Calculations on α-Y₂Si₂O₇ with r2SCAN yield a V/N of 12 Å3/atom. As measured, it has a volume of 11.89 Å³/atom (diffraction).

With a search for hops corrected in HSE06 (with a learned potential, which alone relaxed some or all structures), we obtain for Ni₃V₂O₈ (R3̄m) (ion: Cu, by: interstitial, directions: 1) a HSE06 diffusion barrier for interstitial copper along the most favourable path of 3.11 eV.